Calculated properties

According to LDA, tetragonal FeGaMo2N in P4/mmm, #123 has a density of states within about 0.2 eV of the Fermi level of 0.655 states/eV per atom, a spin polarisation near the Fermi level of -26.39 % and a largest spin moment on one atom of 1.349 μB. At the GAM level, TaW7 in C2/m shows a density of states within about 0.2 eV of the Fermi level of 0.296 states/eV per atom and an energy relative to the Immm structure of -1.54 meV/atom. At the rVV10 level, cubic CuGaPtSc in F-43m, #216 shows a density of states within about 0.2 eV of the Fermi level of 0.485 states/eV per atom and a mean Fermi velocity of 5.562 10⁵ m/s. At the vdW-DF-C09 level, tetragonal CGeSi in I-4m2, #119 shows a density of states within about 0.2 eV of the Fermi level of 0.147 states/eV per atom. At the WC+SOC level, L12 Co3Ta in Pm-3m, #221 (shear strain of +0.75% between the [001] and [110] directions) shows a density of states within about 0.2 eV of the Fermi level of 0.976 states/eV per atom and a mean Fermi velocity of 2.521 10⁵ m/s. According to LDA, tetragonal NiPd4 in I4/mmm, #139 has a density of states within about 0.2 eV of the Fermi level of 1.712 states/eV per atom, a spin polarisation near the Fermi level of -31.52 % and a largest spin moment on one atom of 0.823 μB. According to HSE06, rhombohedral BaIn4IrRh2 in R-3m, #166 (under biaxial strain of +4.5% in the (11-20) plane, other dimensions fixed) has a density of states within about 0.2 eV of the Fermi level of 0.460 states/eV per atom, an energy relative to the unstrained cell of 40.25 meV/atom and a mean in-plane stress, positive in tension of 5.558 GPa. At the r2SCAN level, orthorhombic MoN2Sc in Pmm2, #25 (at the lattice parameters of VMoN2) shows a density of states within about 0.2 eV of the Fermi level of 0.594 states/eV per atom and a mean Fermi velocity of 2.545 10⁵ m/s. According to HSE06, hexagonal AgNiSr2 in P63/mmc, #194 (at the lattice parameters of Sr2NiCu) has a density of states within about 0.2 eV of the Fermi level of 0.667 states/eV per atom. At the PBEsol level, trigonal C3Hf5TaV in P3m1, #156 (1.5 GPa) shows a density of states within about 0.2 eV of the Fermi level of 0.582 states/eV per atom, a spin polarisation near the Fermi level of -0.27 % and a largest spin moment on one atom of 0.904 μB. At the r2SCAN level, Fe2Co2Pd3 in R3m shows a density of states within about 0.2 eV of the Fermi level of 0.643 states/eV per atom, a spin polarisation near the Fermi level of -53.88 % and a largest spin moment on one atom of 3.176 μB. According to r2SCAN, LaNiO2 in P4/mmm (+0.8% uniaxial strain along [001]) has a density of states within about 0.2 eV of the Fermi level of 0.123 states/eV per atom, a spin polarisation near the Fermi level of 63.53 %, a largest spin moment on one atom of 0.933 μB, an energy relative to the unstrained cell of 0.618 meV/atom and a uniaxial stress, positive in tension of 1.733 GPa. At the r2SCAN+SOC level, trigonal Mo5N3W in P3m1, #156 (under biaxial strain of +3% in the (0001) plane, other dimensions fixed) shows a density of states within about 0.2 eV of the Fermi level of 0.581 states/eV per atom, an energy relative to the unstrained cell of 47.24 meV/atom and a mean in-plane stress, positive in tension of 19.53 GPa. At the PBEsol level, rhombohedral AgCa2Co3 in R-3m, #166 shows a density of states within about 0.2 eV of the Fermi level of 0.790 states/eV per atom, a spin polarisation near the Fermi level of -50.10 %, a largest spin moment on one atom of 1.344 μB, a magnetocrystalline anisotropy per volume (positive for an easy axis) of 0.626 MJ/m³ and an orbital moment of the most magnetic element of 0.086 μB. At the r2SCAN level, tetragonal BaBi2Zn2 in I4/mmm, #139 shows a density of states within about 0.2 eV of the Fermi level of 0.238 states/eV per atom. At the PBEsol level, alpha-tungsten carbide ([1-100] axis strained uniaxially by -2.4%) shows a density of states within about 0.2 eV of the Fermi level of 0.138 states/eV per atom, an energy relative to the unstrained cell of 11.85 meV/atom and a uniaxial stress, positive in tension of -15.52 GPa. According to PBEsol, rhombohedral CaIPZr in R3m, #160 (at the lattice parameters of SrZrPI) (remark: doubtful: the average over energy may be far from the value at the Fermi level itself, and can even change the other way) has a density of states within about 0.2 eV of the Fermi level of 0.518 states/eV per atom. According to PBEsol, monoclinic RuSi4Zr4 in C2/m, #12 (shear strain of +1.2% between the [010] and [001] directions) has a density of states within about 0.2 eV of the Fermi level of 0.481 states/eV per atom, an energy relative to the unstrained cell of 1.151 meV/atom and a shear stress of 1.829 GPa. At the LDA level, tetragonal AgPt4Sb3Sr2 in P-4m2, #115 (remark: doubtful) shows a density of states within about 0.2 eV of the Fermi level of 0.394 states/eV per atom. At the r2SCAN level, cubic CuF6K2Tl in Fm-3m, #225 shows a density of states within about 0.2 eV of the Fermi level of 0.319 states/eV per atom, a spin polarisation near the Fermi level of -68.70 % and a largest spin moment on one atom of 0.485 μB. According to r2SCAN, CrTi3C2N2 in P-6m2 (on the lattice of CrMo3C2N2) has a density of states within about 0.2 eV of the Fermi level of 0.672 states/eV per atom. At the PBEsol level, tetragonal AlCaNi2Si in I-4m2, #119 (at the lattice parameters of CaNi2AlGa) shows a density of states within about 0.2 eV of the Fermi level of 0.582 states/eV per atom. According to LDA, cubic nickel in Fm-3m, #225 has a density of states within about 0.2 eV of the Fermi level of 1.647 states/eV per atom, a mean Fermi velocity of 2.869 10⁵ m/s, a spin polarisation near the Fermi level of -79.80 %, a largest spin moment on one atom of 0.633 μB, a shear modulus (Hill average) of 115.6 GPa and a Young's modulus (Hill average) of 302.1 GPa. Experimentally, it has an ordered moment of 0.6 μB (for Ni, reduced to saturation at 0 K), a shear modulus of 76 GPa (fcc) and a Young's modulus of 210 GPa (298 K). At the r2SCAN+SOC level, YLuAu6 in Pmm2 (-0.75% uniaxial strain along [001]) shows a density of states within about 0.2 eV of the Fermi level of 0.331 states/eV per atom, an energy relative to the unstrained cell of 0.346 meV/atom and a uniaxial stress, positive in tension of -0.826 GPa.